Simulation summary

Crystal, Symmetry, System, lab value, Method, Remark, ΔE_f [eV per atom]
MgCu2Zn2O5, "R3m, No. 160", -, -, WC, doubtful: it includes the strain energy of another functional's geometry, -1.23
Nb3CoNi4Si4, "Pm, No. 6", -, -, PBEsol, -, -0.68
GeSi2O6, "C2, No. 5", -, -, LDA, doubtful: it includes the strain energy of another functional's geometry, -2.73
Ga2Sb2SeSTe4, Imm2, -, -, PBEsol, -, -0.10
alpha-Ga2O3, R-3c, -, Ga2O3 (C2/m): formation enthalpy = -1083.5 kJ/mol (298 K), PBEsol, -, -1.93
TaZrN2, "P4/mmm, No. 123", -, -, PBE, doubtful: it includes the strain energy of another functional's geometry, -1.28
SnCd2SeTe2, "Imm2, No. 44", -, -, PBE, -, -0.34
W3TaS8, P-6m2, -, -, PBE+D3(BJ), -, -0.99
SnGeS2, "P4mm, No. 99", -, -, rev-vdW-DF2, -, -0.32
ZrWN2, "P-6m2, No. 187", -, -, PBE, -, -0.89
SbBN2, Pmma, -, -, LDA, doubtful: it includes the strain energy of another functional's geometry, -0.01
InB4Ge, "Pmmm, No. 47", -, -, rSCAN, doubtful: it includes the strain energy of another functional's geometry, 0.59
21R-ZnS, -, relaxed from R3m polymorph 1, "ZnS (F-43m): formation enthalpy = -206 kJ/mol (298 K, thermochemical tables)", PBEsol, -, -0.81
BiSbSe3, C2, -, -, PBEsol+D3(BJ), -, -0.24
Cr2CdBi, "Fmmm, No. 69", -, -, PBE, -, 0.46
Na2Co2C2O7, "Cc, No. 9", -, -, PBE+U, -, -1.77
Ti5SiC6, "P31m, No. 157", -, -, MACE-MPA-0 (machine-learned potential), -, -0.40
HfZr2Ta2N5, "R-3m, No. 166", -, -, rSCAN, doubtful: it includes the strain energy of another functional's geometry, -1.63
Cs2AuPBr6, P4/mmm, -, -, PET-OMAD-S (machine-learned potential), -, -0.98
La3FeAl2O9, "P4/mmm, No. 123", -, -, vdW-DF, doubtful: it includes the strain energy of another functional's geometry, -3.14
Ta6BSi2, "P-62m, No. 189", -, -, PBE, -, -0.44
Cs2MgS2O6, "R-3m, No. 166", -, -, MACE-MPA-0+D3(BJ) (machine-learned potential), -, -2.01
W3VS5Se3, P3m1, -, -, r2SCAN, doubtful: it includes the strain energy of another functional's geometry, -0.83
HfTiSe4, "I-4m2, No. 119", -, -, r2SCAN, doubtful: it includes the strain energy of another functional's geometry, -1.23